First-principles data

Within PET-MAD, NbO$_4$Ru (100) (#109) is found to have an adsorption energy of intact H$_2$O from a machine-learned potential, with geometries optimized by the same potential of -1.38 eV.
Sr16ZrSn15O48 (I4/m) was studied in HSE06, where its net magnetic moment μ equals 0.00 Bohr magnetons per atom.
Within r²SCAN, InNaSn$_2$ (#19) is found to have a ρ of 5.19 g/cm³, an E$_{compound}$ − E$_{competing}$ phases of 2 meV per atom and a cohesive energy of 2.71 eV/atom.
S$_2$TeY$_4$ (10$\bar{1}$4) (#166) was studied in r²SCAN, where its surface formation energy equals 0.85 J/m².
Lu$_2$Mn$_3$Si$_5$ (#128) was studied in r²SCAN, where its bulk modulus K equals 109 GPa.
zircon-type ZrSiO$_4$ was studied in DD-RSH-CAM with spin-orbit coupling, where its calculated minimum direct energy gap less the fundamental gap with the dielectric-dependent range-separated hybrid DD-RSH-CAM equals 0.32 eV.
Within r²SCAN, Ir$_4$Ni$_3$Ta (#139) is found to have a formation energy from the elements of -0.24 eV/atom.
CuNa$_3$O$_2$ (#72) (start: r²SCAN) was studied in GW (G0W0 from r2SCAN), where its calculated E$_{gap}$ equals 2.90 eV.
Within r²SCAN, Rh$_6$SbSn (#225) is found to have a net magnetic moment μ of 0.00 Bohr magnetons per atom.
Within HSE06, cristobalite-type boron arsenate (#82) is found to have a calculated E$_{gap}$ of 6.83 eV.
Within r²SCAN, chalcopyrite magnesium silicon nitride is found to have a bulk modulus K of 188 GPa. In the lab, MgSiN2 (Pna21) shows a bulk modulus of 184 GPa (powder).
HfLaO$_6$Sb (#149) was studied in HSE06, where its calculated E$_{gap}$ equals 5.20 eV.